Computed values

Calculations on KRbNaInF6 (F-43m) with DFT-HSE06 (remark: without LO-TO splitting) yield a top zone-centre optical mode of 517 cm^-1.
Calculations on Cu₃AgIr (Cm, monoclinic) (+3.6% (001) biaxial strain) with PET-OMAD-S (machine-learned potential) (remark: without LO-TO splitting) yield a top zone-centre optical mode of 240 cm^-1.
With DFT-r2SCAN, we obtain for KHI₂ (I4/mcm, tetragonal) (remark: without LO-TO splitting) a top zone-centre optical mode of 754 cm^-1.
Calculations on wurtzite GaN with DFT-PBEsol (remark: without LO-TO splitting) yield a top zone-centre optical mode of 677 cm^-1. Experiment gives GaN (P63mc) a highest zone-centre phonon of 692 cm⁻¹ (300 K, inelastic x-ray scattering).
With DFT-PBEsol, we obtain for Ga₂InBSb₃P (Cm, monoclinic) (remark: without LO-TO splitting) a top zone-centre optical mode of 579 cm^-1.
With HSEsol, we obtain for SrBePH (P3m1) (remark: without LO-TO splitting) a top zone-centre optical mode of 1463 cm^-1.
Calculations on ordered BeS₀.₂Te₀.₈ (R3m, rhombohedral) (+2% (101̄0) biaxial strain) with GFN1-xTB (tight binding) (remark: without LO-TO splitting) yield a top zone-centre optical mode of 643 cm^-1.
With PET-OMAD-S+D3(BJ) (machine-learned potential), we obtain for ZnS (P3m1, trigonal) (remark: without LO-TO splitting) a top zone-centre optical mode of 352 cm^-1. Experimentally, ZnS (F-43m) has a highest zone-centre phonon of 278 cm⁻¹ (at 16 K, by Raman scattering).
With SOGGA, we obtain for ZnIrLa (P6̄m2, hexagonal) (remark: without LO-TO splitting) a top zone-centre optical mode of 227 cm^-1.
With SevenNet-l3i5+D3(BJ) (machine-learned potential), we obtain for CdAg₂SiSe₄ (I4̄2m, tetragonal) ([001] axis strained uniaxially by +1%) (remark: without LO-TO splitting) a top zone-centre optical mode of 410 cm^-1.
With EAM (force field), we obtain for Pt₅Fe₄ (I4/mmm, tetragonal) (remark: without LO-TO splitting) a top zone-centre optical mode of 279 cm^-1.
With DFT-r2SCAN, we obtain for Cu₂ScYO₂Se₂ (P4mm, tetragonal) (remark: without LO-TO splitting) a top zone-centre optical mode of 543 cm^-1.
Calculations on CaMg3Sb2N6 (P1) with PET-OMat-S (machine-learned potential) (remark: without LO-TO splitting) yield a top zone-centre optical mode of 737 cm^-1.
Calculations on Hf2S3Te (P3m1) with r2SCAN+rVV10 (remark: without LO-TO splitting) yield a top zone-centre optical mode of 319 cm^-1.
With PET-OMAD-S (machine-learned potential), we obtain for ordered Ga₀.₈Al₀.₂P (I4̄, tetragonal) (remark: without LO-TO splitting) a top zone-centre optical mode of 420 cm^-1.
Calculations on GaHfSe (P4/nmm, tetragonal) with MACE-MPA-0 (machine-learned potential) (remark: without LO-TO splitting) yield a top zone-centre optical mode of 179 cm^-1.